## bcc elemental iron, (001) surface plane, 14.2 Å film
WC results
magnetic moment: 2.38 μB/atom

## ScBS3 (R-3c, #167)
DFT-PBE results
elastic Debye temperature: 439.5 K

## TiIn2MgN4 (P-6m2, #187), (11-20) surface plane, 3.5 Å film
PET-OMat-S (machine-learned potential) results
surface energy: 1.31 J/m2

## Ge3Sb2S3Te3 (Cm, #8)
PET-MAD-S 1.6 (machine-learned potential) results
highest zone-centre vibration of the computed cell: 341.0 cm⁻¹

## α-cristobalite silicon(IV) oxide (P41212, #92), (001) surface plane, 5.3 Å film
DFT-PBEsol results
ionization potential: 7.79 eV
measured: SiO2 (amorphous): ionisation energy = 9.4 eV

## SnGeSi4 (Cm, #8)
DFT-PBEsol results
formation energy: 0.06 eV/atom

## Al2B2Sb3P (Fmm2, #42)
MACE-MPA-0 (machine-learned potential) results
shear modulus (Hill average): 26.42 GPa
Young's modulus (Hill average): 71.17 GPa
highest zone-centre vibration of the computed cell: 449.6 cm⁻¹
energy of mixing from AlBSb2 and AlBP2 in the P-4m2 structure: 5.800 meV/atom
Poisson's ratio (Hill average): 0.347
Vickers hardness (empirical estimate): 3.989 GPa

## Mo2Ti2CN3 (Imm2, #44), (100) surface plane, 7.2 Å film
MACE-MPA-0 (machine-learned potential) results
surface energy: 2.10 J/m2

## WNbSe4 (P-6m2, #187), neutral point defect H_i, 24-atom cell, from the pure elements
MACE-MPA-0 (machine-learned potential) results
remark: doubtful: it includes the strain energy of another functional's geometry
formation energy: -0.40 eV

## Al2Ga3InAs6 (Pm, #6)
DFT (r2SCAN) results
density: 4.835 g/cm³
mean distance to the nearest neighbour: 2.464 Å
lattice constant a: 7.037 Å
lattice constant b: 4.062 Å
lattice constant c: 9.944 Å
β of the conventional cell: 90.07 °

## Sn2PbBaO6 (I-42m, #121)
DFT-PBE results
density: 7.904 g/cm³
mean distance to the nearest neighbour: 2.216 Å
lattice constant a: 5.826 Å
lattice constant c: 8.391 Å
mean distance from Sn to its 6 nearest neighbours: 2.092 Å

## Zn3MgTe4 (I-42m, #121)
DFT (r2SCAN) results
theoretical band gap: 2.08 eV
measured: Zn3MgTe4 (alloy, F-43m): band gap = 2.4 eV (UV-vis-NIR transmittance)

## h-Al2Ti, (010) surface plane, 18.1 Å film
DFT-PBEsol results
mean distance to the nearest neighbour: 2.709 Å
distance between the film's outermost nuclei: 16.29 Å
shortest distance between two atoms: 2.663 Å

## Heusler InCu2Lu, (110) surface plane, 9.3 Å film
PBE+D3(BJ) results
density of states within about 0.2 eV of the Fermi level: 0.519 states/eV per atom

## PaSb2 (protactinium diantimonide) (P4/nmm, #129), (100) surface plane, 8.6 Å film
DFT-PBEsol results
surface energy: 1.13 J/m2

## RuSbAs (Pmn21, #31), neutral point defect Sb_As, under -1% of biaxial strain in the (010) plane (on the ordered crystal's own axes), 24-atom cell, from the pure elements
DFT (r2SCAN) results
remark: doubtful: it includes the strain energy of another functional's geometry
formation energy: 0.40 eV

## Hf2ZrC3 (P-3m1), Cl substituting for C (next to 3 Hf and 3 Zr), 1 in 12
DFT-PBE results
density of states within about 0.4 eV of the Fermi level: 0.183 states/eV per atom

## CdMgS2 (P4/mmm, #123), point defect P_S (next to 2 Cd and 4 Mg), 1 in 16
HSEsol results
theoretical gap between filled and empty levels: 0.000 eV

## tetragonal WSi2 (I4/mmm), (001) surface, 3.9 Å film
DFT-PBEsol results
work function: 4.52 eV
measured: WSi2 (I4/mmm): work function = 4.7 eV (300 K)

## RuPt (P4/mmm), Ag substituting for Ru, under -1.6% of biaxial strain in the (001) plane, 1 in 16
DFT-PBEsol results
density of states within about 0.4 eV of the Fermi level: 1.238 states/eV per atom

## Li4PH (I41/a, #88)
DFT-PBEsol results
mean electronic relative permittivity: 6.737
long-wavelength refractive index (mean over directions): 2.595

## Ga3As2Bi (Cm, #8)
PET-MAD-S 1.6 (machine-learned potential) results
bulk modulus: 54 GPa

## Bi3AsAl4O12 (R3m, #160)
DFT-PBE results
density: 7.163 g/cm³
mean distance to the nearest neighbour: 1.920 Å
lattice constant a: 10.84 Å
lattice constant c: 6.849 Å
mean distance from Bi to its 3 nearest neighbours: 2.268 Å
mean distance from As to its 3 nearest neighbours: 1.874 Å

## TiTa2NbO8 (C2/m)
AM05 results
density of states within about 0.4 eV of the Fermi level: 0.526 states/eV per atom